compound	space group	functional	remark	result	experiment
AgBiF₅	C2/c, no. 15	DFT (r2SCAN)	-	gap slope with pressure -23.9 meV/GPa; computed gap slope with log volume 1.36 eV; computed least direct gap slope with log volume 0.97 eV; log moment slope with log volume 0.29; hydrostatic bulk modulus 56.9 GPa	-
Mn₃Si₃O₁₀	C2/c, no. 15	r2SCAN+U	-	gap slope with pressure 14.8 meV/GPa; computed gap slope with log volume -1.01 eV; computed least direct gap slope with log volume -0.97 eV; log moment slope with log volume 0.07; hydrostatic bulk modulus 67.7 GPa	-
C₄H₁₁NO₂	P2₁/c, no. 14	r2SCAN+rVV10	-	gap slope with pressure 160 meV/GPa; computed gap slope with log volume -2.10 eV; computed least direct gap slope with log volume -2.10 eV; hydrostatic bulk modulus 13.2 GPa	-
weberite-type Y₃TaO₇	C222₁, no. 20	DFT (r2SCAN)	-	gap slope with pressure -0.4 meV/GPa; computed gap slope with log volume 0.06 eV; hydrostatic bulk modulus 141 GPa	-
GaPSeS3	P1	DFT (r2SCAN)	-	gap slope with pressure -131 meV/GPa; computed gap slope with log volume 3.11 eV; computed least direct gap slope with log volume 0.65 eV; hydrostatic bulk modulus 23.8 GPa	-
Li2Th(AsO4)2	P21/c	DFT (r2SCAN)	-	gap slope with pressure 32.7 meV/GPa; computed gap slope with log volume -2.13 eV; computed least direct gap slope with log volume -2.13 eV; hydrostatic bulk modulus 65.2 GPa	-
bismuth selenide	P2₁/m, no. 11	r2SCAN+rVV10	-	gap slope with pressure -83.2 meV/GPa; computed gap slope with log volume 2.06 eV; computed least direct gap slope with log volume 2.74 eV; hydrostatic bulk modulus 24.8 GPa	Bi2Se3 (R-3m): bulk modulus 32.9 GPa (powder, equation-of-state fit)
C₆H₂₀Br₂N₂O₂	P1̄, no. 2	r2SCAN+rVV10	-	gap slope with pressure 185 meV/GPa; computed gap slope with log volume -2.99 eV; computed least direct gap slope with log volume -2.93 eV; hydrostatic bulk modulus 16.2 GPa	-
RbK₃Na₂As₂	P3m1, no. 156	r2SCAN+rVV10	-	gap slope with pressure 115 meV/GPa; computed gap slope with log volume -2.04 eV; computed least direct gap slope with log volume -2.04 eV; hydrostatic bulk modulus 17.8 GPa	-
PrTeCl	P4/nmm, no. 129	r2SCAN+rVV10	4f levels left out	gap slope with pressure -39.4 meV/GPa; computed gap slope with log volume 2.59 eV; computed least direct gap slope with log volume 2.59 eV; hydrostatic bulk modulus 65.6 GPa	-
RbNaSeO3	P-3m1	DFT (r2SCAN)	-	gap slope with pressure 2.0 meV/GPa; computed gap slope with log volume -0.07 eV; computed least direct gap slope with log volume -0.45 eV; hydrostatic bulk modulus 35.3 GPa	-
ZrTi₂O₆	Cm, no. 8	DFT (r2SCAN)	-	gap slope with pressure 8.5 meV/GPa; computed gap slope with log volume -1.51 eV; computed least direct gap slope with log volume -1.51 eV; hydrostatic bulk modulus 177 GPa	-
ZnSc₂VO₆	P1, no. 1	r2SCAN+U	-	gap slope with pressure -10.1 meV/GPa; computed gap slope with log volume 1.48 eV; computed least direct gap slope with log volume 0.76 eV; log moment slope with log volume 0.30; hydrostatic bulk modulus 146 GPa	-
CsMoO2(NO3)3	C2	DFT (r2SCAN)	-	gap slope with pressure -1.7 meV/GPa; computed gap slope with log volume 0.02 eV; computed least direct gap slope with log volume 0.10 eV; hydrostatic bulk modulus 11.3 GPa	-
Ag₃TaF₈	C222, no. 21	r2SCAN+rVV10	-	gap slope with pressure -130 meV/GPa; computed gap slope with log volume 1.88 eV; computed least direct gap slope with log volume 1.89 eV; hydrostatic bulk modulus 14.4 GPa	-
Rb₂Ni₃Se₄	Fddd, no. 70	DFT (r2SCAN)	-	gap slope with pressure -9.6 meV/GPa; computed gap slope with log volume 0.19 eV; computed least direct gap slope with log volume 0.18 eV; hydrostatic bulk modulus 20.2 GPa	-
Ag₂Ni(BO₃)₂	C2/m, no. 12	r2SCAN+U	-	gap slope with pressure -44.9 meV/GPa; computed gap slope with log volume 3.81 eV; computed least direct gap slope with log volume 3.84 eV; log moment slope with log volume 0.18; hydrostatic bulk modulus 85.0 GPa	-
C6H10O5	C2	r2SCAN+rVV10	-	gap slope with pressure -42.0 meV/GPa; computed gap slope with log volume 0.60 eV; computed least direct gap slope with log volume 0.60 eV; hydrostatic bulk modulus 14.3 GPa	-
TlAs2O6	P-31m	DFT (r2SCAN)	-	gap slope with pressure -81.8 meV/GPa; computed gap slope with log volume 6.98 eV; computed least direct gap slope with log volume 4.98 eV; hydrostatic bulk modulus 85.3 GPa	-
XeNO3F	P21/c	r2SCAN+rVV10	-	gap slope with pressure 24.1 meV/GPa; computed gap slope with log volume -0.39 eV; computed least direct gap slope with log volume -0.29 eV; hydrostatic bulk modulus 16.0 GPa	-
CaZnOSe	Cmc2₁, no. 36	DFT (r2SCAN)	-	gap slope with pressure 61.6 meV/GPa; computed gap slope with log volume -4.26 eV; computed least direct gap slope with log volume -4.26 eV; hydrostatic bulk modulus 69.2 GPa	-
K₂Pt(NO₂)₄Cl₂	P2₁/c, no. 14	DFT (r2SCAN)	-	gap slope with pressure -59.3 meV/GPa; computed gap slope with log volume 0.88 eV; computed least direct gap slope with log volume 0.88 eV; hydrostatic bulk modulus 14.8 GPa	-
LiZnAsO₄	R3, no. 146	DFT (r2SCAN)	-	gap slope with pressure 36.2 meV/GPa; computed gap slope with log volume -2.84 eV; computed least direct gap slope with log volume -2.84 eV; hydrostatic bulk modulus 78.5 GPa	-
K3NS2O6·H2O	P-1	DFT (r2SCAN)	-	gap slope with pressure 190 meV/GPa; computed gap slope with log volume -4.98 eV; computed least direct gap slope with log volume -5.32 eV; hydrostatic bulk modulus 26.2 GPa	-